Calculated properties

When TaN (P-6m2) is measured, the volume is 10.78 Å³/atom (diffraction). AM05 gives θ-tantalum(III) nitride a volume of 10.6 Å³ per atom.
SCAN gives Ba$_{2}$Ti$_{2}$O$_{5}$S in Pmm2, #25 a calculated smallest valence-to-conduction band gap at the same k-point of 2.075 eV.
PW91 gives rhombohedral elemental bismuth in R$\bar{3}$m, #166 (uniaxially strained by -3% along [1$\bar{1}$00]) a strain energy E$_{s}$ of 5.305 meV atom⁻¹ and a uniaxial stress (+ tensile, − compressive) of -1.446 GPa.
GGA-PBE predicts that Li$_{5}$SbO in F$\bar{4}$3m, #216 has a volume of 17.0 Å³ per atom.
GGA-PBE gives Nb$_{3}$TiN$_{4}$ in P$\bar{6}$m2, #187 (under biaxial strain of -1% in the (0001) plane) a (0001) out-of-plane strain of 0.323 %.
GGA-PBE predicts that BeCd$_{2}$HgTe$_{4}$ in Pm, #6 (under biaxial strain of -0.75% in the (010) plane) has a calculated bandgap of 0.63 eV.
PET-OMat-S (machine-learned potential) gives an atomically thin sheet of lead monoselenide (remark: without LO-TO splitting) a highest phonon wavenumber at q = 0 (without LO–TO splitting) of 164 cm^-1.
HSE gives YGaN$_{2}$ in P$\bar{3}$m1, #164 a calculated bandgap of 1.31 eV.
HSE gives Sc$_{2}$YAlO$_{6}$ in P$\bar{6}$m2, #187 a calculated bandgap of 5.07 eV.
PBE+D3(BJ) predicts that InBNAs in P$\bar{6}$m2, #187 has a compression modulus of 62 GPa.
MACE-MPA-0 (machine-learned potential) predicts that Gd$_{2}$AsO$_{2}$ in I4/mmm, #139 has a ΔE$_{f}$ of -2.72 eV atom⁻¹.
LAK gives CaCoO$_{3}$ in Pm$\bar{3}$m, #221 an electronic DOS in a window of about ±0.2 eV centered on the Fermi energy of 0.540 states/eV per atom, a spin polarization P close to the Fermi level of -69.80 % and a maximum atom-resolved spin moment of 2.234 μ_B.